First-principles data

| formula | symmetry | case | method | remark | result | experiment |
|---|---|---|---|---|---|---|
| rhombohedral Nb2GaC | R-3m, no. 166 | - | PBEsol+DMFT | - | highest long-lived on-site d-electron moment in the paramagnetic (PM) phase 0.067 μ_B; largest instantaneous d-electron local moment 1.695 μ_B; mass enhancement m*/m 1.074 | - |
| tetragonal Ba2Y2Sn2O | I4/mmm, no. 139 | - | rMS-RPBEl | - | enthalpy of formation -1.40 eV atom⁻¹ | - |
| hexagonal SrAg4Zn | P-6m2, no. 187 | (0001) in-plane biaxial strain of +2% | SevenNet-0 (machine-learned potential) | - | volume 22.4 A^3/atom | - |
| tetragonal VNi | P4/mmm, no. 123 | -0.5% [001] uniaxial strain | MACE-MPA-0 (machine-learned potential) | - | volume 12.0 A^3/atom | - |
| Cs2MnF6 | P-3m1 | -1% biaxial strain in the (0001) plane | vdW-DF-cx | - | max. atomic spin moment ms 2.615 μ_B | - |
| orthorhombic V2Fe3Pt3 | Pmmm, no. 47 | - | PBEsol+DMFT | - | highest long-lived on-site d-electron moment in the paramagnetic (PM) phase 1.719 μ_B; largest instantaneous d-electron local moment 2.361 μ_B; mass enhancement m*/m 2.556 | - |
| Ti2ZrSnS8 | P2/m | on the lattice of Hf2ZrSnS8 | GW (G₀W₀@r2SCAN) | - | theoretical energy gap 1.04 eV | - |
| monoclinic HfSnPt2Se8 | P2/m, no. 10 | (001) biaxial strain, ε∥ = +1.5%, ε⊥ = 0 | r2SCAN+rVV10 | - | theoretical direct band gap 0.902 eV | - |
| monoclinic Co2Ru4Ni6Cu3 | C2/m, no. 12 | -0.75% [010] uniaxial strain | HSE12 | doubtful | strain energy per atom 0.062 meV/atom; uniaxial stress σ (positive in tension) -0.860 GPa | - |
| tetragonal CeLi2Au3 | P4/mmm, no. 123 | - | PBEsol+U | - | DOS within ~0.2 eV of EF 1.037 states/eV per atom | - |
| orthorhombic As2Se3 | Pnma, no. 62 | - | DFT (LDA) | - | CBM effective mass 0.29 m₀ | As2Se3 (phase not stated): electron mass = 0.36 m_e |
| rhombohedral Au3AgSn4 | R3, no. 146 | - | DFT (PBEsol) | - | unit cell dimension a 8.644 angstrom; cell parameter along the c axis 7.920 angstrom; density ρ 11.41 g/cm^3; mean nearest-neighbor separation 2.840 angstrom | - |
| rhombohedral HgGa4As4S | R3m, no. 160 | (10-10) in-plane biaxial strain of -1.2% | DFT (r2SCAN) | - | CBM effective mass 0.06 m₀ | - |
| Ge3S4Te2 | P3m1 | +1% biaxial strain in the (0001) plane | rev-vdW-DF2 | - | DOS within ~0.2 eV of EF 0.484 states/eV per atom; strain energy per atom 1.992 meV/atom; mean biaxial stress (tension positive) 1.405 GPa | - |
| orthorhombic MgCdZnHgS4 | Pmm2, no. 25 | - | AM05 | - | CBM effective mass 0.15 m₀ | - |
| orthorhombic Ir2PtAl3 | Cmmm, no. 65 | - | DFT (r2SCAN) | - | volume 13.8 A^3/atom | - |
| rhombohedral Ag9Al5In | R3, no. 146 | - | BEEF-vdW | - | theoretical energy gap 0.00 eV | - |
| Zr4Te5S3 | Cm | - | DFT (LDA) | doubtful: the average over energy may be far from the value at the Fermi level itself, and can even change the other way | DOS within ~0.4 eV of EF 0.252 states/eV per atom | - |
| rock-salt YN | Fm-3m | - | GW (G₀W₀@r2SCAN) | - | theoretical direct band gap 1.268 eV | smallest direct gap = 1.45 eV (powder, optical absorption edge) |
| L12 TiPd3 | Pm-3m | -1.2% biaxial strain in the (111) plane | hybrid DFT (HSE06) | - | theoretical energy gap 0.00 eV | - |
| rhombohedral Nb5C4N | R-3m, no. 166 | - | DFT (PBEsol) | - | compression modulus 320 GPa | - |
| cubic CuPtAgAl | F-43m, no. 216 | - | hybrid DFT (HSE06) | - | frequency of the lowest Γ-point optical mode (negative values denote imaginary frequencies) 130.6 cm-1 | - |
| CoCu7 | P-6m2 | - | SevenNet-l3i5 (machine-learned potential) | - | compression modulus 185 GPa | - |
| orthorhombic La5As4Sb | Immm, no. 71 | - | MS-PBEl | doubtful: it includes the strain energy of another functional's geometry | enthalpy of formation -1.55 eV atom⁻¹ | - |